DFT results

MoNi₂Ga in P4/mmm, no. 123, cell parameters taken from MoNi₂Al; BLYP (remark: doubtful); mean Fermi velocity 3.254 10⁵ m/s
anti-La2O3-type Mg₃N₂; r2SCAN; density 2.931 g/cm³; mean distance to the nearest neighbour 2.121 Å; lattice constant a 3.416 Å; lattice constant c 5.659 Å; mean distance from the Mg site to its first shell of neighbours 2.229 Å [measured: Mg3N2 (body-centred cubic, Ia-3): density 2.71 g/cm³]
Be₂Zn₅S₄Se₃ in R3m, no. 160; PET-OMAD-S (machine-learned potential); bulk modulus 74 GPa
B2 RhZn, cell parameters taken from RhAl; r2SCAN; theoretical band gap 0.00 eV
VTa2 in P-3m1; PBEsol; resistivity at 300 K 26.7 μΩ cm
BaAuIn3 in I4mm, -1% biaxial strain in the (110) plane; PBEsol+D3(BJ); density of states within about 0.2 eV of the Fermi level 0.409 states/eV per atom
FrK3Br4 in Cmmm; HSE06; volume 41.1 Å³ per atom
Hf₃Fe₂Ni in P4/mmm, no. 123, +1% [100] uniaxial strain; WC; volume 15.1 Å³ per atom
Zr4Ta3TiGe4 in I-42m; PBEsol; bulk modulus 158 GPa
Sr₂Ag₂AsPO₈ in Amm2, no. 38; DD-RSH-CAM; theoretical smallest direct gap 6.247 eV
Ti₃Rh in Cmcm, no. 63; optPBE-vdW; density of states within about 0.2 eV of the Fermi level 1.060 states/eV per atom
Cd4HgS4Se in R3m; optB86b-vdW (remark: doubtful: it includes the strain energy of another functional's geometry); formation energy -0.56 eV per atom
ordered Sc₀.₅In₀.₂₅Al₀.₂₅N in C2/m, no. 12, [100] axis strained by -2.4%, remaining dimensions unchanged; r2SCAN; energy relative to the unstrained cell 9.022 meV/atom; uniaxial stress, positive in tension -10.65 GPa
AlBNAs in R3m, no. 160, biaxial ε∥ = -1%, (112̄0) plane; revM11; theoretical band gap 5.50 eV
MgPt₂In in Fm3̄m, no. 225; HSE06; density of states within about 0.2 eV of the Fermi level 0.316 states/eV per atom; mean Fermi velocity 11.18 10⁵ m/s
Mg2PN3 in Cmc21, +2% biaxial strain in the (100) plane; PET-OMat-S (machine-learned potential); volume 11.4 Å³ per atom [measured: unstrained Mg2PN3 (Cmc21): volume 10.87 Å³/atom (diffraction)]
ordered CdBr₀.₂₅Cl₁.₇₅ in Pm, no. 6; r2SCAN+D3(BJ); mean electron effective mass 0.37 electron masses
AgPS in Pnma, no. 62; HSE06; theoretical band gap 0.95 eV
γ-InSe, -0.8% [112̄0] uniaxial strain; r2SCAN+D3(BJ); energy relative to the unstrained cell 0.375 meV/atom; uniaxial stress, positive in tension -0.499 GPa
1T-SnSe₂, +3% [112̄0] uniaxial strain; LDA; energy relative to the unstrained cell 6.050 meV/atom; uniaxial stress, positive in tension 2.539 GPa
NbSb₄ in C2/c, no. 15; PBEsol+SOC; density of states within about 0.2 eV of the Fermi level 0.495 states/eV per atom
NbGe₂ in I4/mmm, no. 139; optB88-vdW; formation energy -0.12 eV per atom [measured: NbGe2 (P6222): formation enthalpy -20.8 kcal/mol (298 K)]
NiPd₄Al₅ in P4/mmm, no. 123; LAK (remark: doubtful: it includes the strain energy of another functional's geometry); formation energy -0.71 eV per atom
KGaO₂ in P6₃/mmc, no. 194; B1WC; theoretical band gap 4.78 eV